At the PET-OMat-S (machine-learned potential) level, SrMnTiSe4 in Imma shows a VRH shear modulus G of 18.55 GPa, a Young's modulus (Voigt–Reuss–Hill average) of 48.99 GPa, a ν$_{H}$ of 0.321, a polycrystalline longitudinal sound velocity of 3.932 km/s, an aggregate shear-wave velocity V$_{S}$ of 2.019 km/s and a Debye temperature derived from elastic moduli of 226.1 K.
According to DFT (PBE), a freestanding sheet of BiSbS$_{3}$ (in-plane strain: +3%, biaxial) has an effective mass of electrons of 0.15 mₑ.
According to PBE+D3(BJ), ordered W$_{0.5}$Mo$_{0.5}$Te$_{2}$ in P2$_{1}$/m, monoclinic (uniaxial strain ∥ [100]: +1.2%) has a distance from Te to its farthest first-shell neighbor of 2.832 Å and a mean transverse strain ε$_{trans}$ of -0.398 %.
According to PBEsol+D3(BJ), RbCaInP$_{2}$ in P-4m2, tetragonal (-2.4% equibiaxial strain in (001)) has an average volume per atom of 30.6 Å3/atom.
At the DFT (PBE) level, Ti$_{5}$SiN$_{8}$ in F-43m, cubic (+2% biaxial strain parallel to (001), zero out-of-plane strain) shows a harmonic average of the effective mass of holes over crystal directions of 0.617 mₑ, a total energy per atom referenced to zero strain of 13.25 meV atom⁻¹ and a mean in-plane stress (negative in compression) of 9.898 GPa.
According to r2SCAN+D3(BJ), ordered In$_{0.5}$Al$_{0.5}$As$_{0.25}$Sb$_{0.75}$ in Pmm2, orthorhombic has a calculated band gap E$_{g}$ of 0.73 eV.
According to GFN1-xTB (tight binding), GaP in P63/mmc (remark: doubtful: it relaxed to a cell whose proportions differ from the given one's by over 8%) has an average volume per atom of 30.7 Å3/atom. When GaP (F-43m) is measured, the volume is 20.24 Å³/atom (diffraction).
At the PET-OMat-S (machine-learned potential) level, ordered Hf$_{0.5}$Zr$_{0.5}$O$_{2}$ in P2$_{1}$/m, monoclinic shows an average volume per atom of 11.9 Å3/atom.